{"formula": "Pa3Sb4", "sg": "I-43d", "case": "uniaxial strain ε = -1% along [110]", "xc": "DFT-r2SCAN", "density [g/cm³]": 10.29, "mean distance to the nearest neighbour [Å]": 3.110, "shortest distance from Sb to its first shell of neighbours [Å]": 3.104, "longest distance from Sb to its first shell of neighbours [Å]": 3.452, "mean transverse strain [%]": 0.302}
{"formula": "SnZrGe2O8", "sg": "Pmm2", "xc": "DFT-PBE", "remark": "doubtful: it includes the strain energy of another functional's geometry", "energy of formation [eV per atom]": -1.73}
{"formula": "Ge2Sb2Se5", "sg": "Cm", "xc": "DFT-PBEsol", "volume [Å³ per atom]": 25.2}
{"formula": "TiMoN", "sg": "Imma", "xc": "PW91", "density of states within about 0.2 eV of the Fermi level [states/eV per atom]": 0.613}
{"formula": "BiMnS3", "sg": "C2/m", "case": "+0.75% biaxial strain in the (010) plane", "xc": "rev-vdW-DF2", "lattice constant a [Å]": 6.459, "lattice constant b [Å]": 10.85, "lattice constant c [Å]": 6.626, "density [g/cm³]": 5.476, "mean distance to the nearest neighbour [Å]": 2.407, "shortest distance from Bi to its first shell of neighbours [Å]": 2.710}
{"formula": "MgSnN2", "sg": "R3m", "xc": "DFT-PBEsol", "remark": "without LO-TO splitting", "top optical phonon [cm⁻¹]": 663}
{"formula": "Zr3HfO8", "sg": "Amm2", "case": "-0.75% biaxial strain in the (001) plane", "xc": "DFT-PBEsol", "volume [Å³ per atom]": 10.9}
{"formula": "ZnSiO3", "sg": "R32", "xc": "DFT-r2SCAN", "calculated band gap [eV]": 4.01}
{"formula": "ordered Si3.5Ge1.5C2", "sg": "Imm2", "case": "biaxially strained by -3.6% in the (001) plane", "xc": "MACE-MPA-0 (machine-learned potential)", "volume [Å³ per atom]": 13.6}
{"formula": "MoP", "sg": "P63/mmc", "case": "started as wurtzite", "xc": "DFT-PBE", "calculated band gap [eV]": 0.00, "expt.": "MoP (P-6m2): band gap = 0 eV (a metal, no gap)"}
{"formula": "RbTlBi2O4", "sg": "C2", "xc": "DFT-PBE", "lattice constant a [Å]": 7.818, "density [g/cm³]": 6.796, "mean distance to the nearest neighbour [Å]": 2.276, "β of the conventional cell [°]": 126.1, "shortest distance from O to its first shell of neighbours [Å]": 2.111}
{"formula": "AlB7N8", "sg": "P-6m2", "case": "at 3 GPa", "xc": "PET-OMat-S+D3(BJ) (machine-learned potential)", "volume [Å³ per atom]": 9.2}
{"formula": "HfSnS4", "sg": "P-3m1", "case": "biaxially strained by -0.8% in the (0001) plane", "xc": "PBE+D3(BJ)", "strain normal to the (0001) plane [%]": 0.422}
{"formula": "ordered InSe0.75S0.25", "case": "2D form", "xc": "DFT-PBE", "mean electron mass [electron masses]": 0.20}
{"formula": "ordered PdPtSe0.5S0.5Te", "sg": "P3m1", "xc": "PET-OMat-S (machine-learned potential)", "volume [Å³ per atom]": 20.2}
{"formula": "Hf2N", "sg": "P4_2/mnm", "xc": "r2SCAN+rVV10", "density of states within about 0.2 eV of the Fermi level [states/eV per atom]": 0.388}
{"formula": "Mg5AgAuZn5", "sg": "Pm", "case": "biaxially strained by -0.5% in the (010) plane", "xc": "DFT-PBEsol", "lattice constant a [Å]": 5.132, "lattice constant b [Å]": 3.019, "lattice constant c [Å]": 13.62, "density [g/cm³]": 5.926, "mean distance to the nearest neighbour [Å]": 2.758, "shortest distance from Zn to its first shell of neighbours [Å]": 2.670}
{"formula": "Cu2CdSnO4", "sg": "C2/m", "xc": "DFT-PBEsol", "energy of formation [eV per atom]": -1.08}
{"formula": "ordered Ga0.5Al0.5As", "sg": "P3m1", "case": "biaxially strained by +2% in the (0001) plane", "xc": "AM05", "lowest optical phonon at the zone centre (negative if imaginary) [cm⁻¹]": 62.62}
{"formula": "CaV2O6", "sg": "C2/m", "xc": "DFT-PBE", "shortest distance from Ca to its first shell of neighbours [Å]": 2.347, "longest distance from Ca to its first shell of neighbours [Å]": 2.376}
{"formula": "anatase HfO2", "case": "ε_biax = +1% in the (001) plane, all other strains zero", "xc": "MACE-MPA-0+D3(BJ) (machine-learned potential)", "remark": "without LO-TO splitting", "top optical phonon [cm⁻¹]": 553, "expt.": "unstrained HfO2 (P21/c): highest zone-centre phonon = 773 cm⁻¹ (Raman scattering)"}
{"formula": "PdNi7", "sg": "Pmmm", "xc": "MEAM (force field)", "bulk modulus [GPa]": 187}
{"formula": "ordered Sc0.125Al0.875N", "sg": "Cm", "xc": "PET-OMat-S (machine-learned potential)", "volume [Å³ per atom]": 11.1}
{"formula": "Ag7CuNi4Sn4", "sg": "Pm", "case": "-1% biaxial strain in the (010) plane", "xc": "DFT (LDA)", "density of states within about 0.4 eV of the Fermi level [states/eV per atom]": 0.449}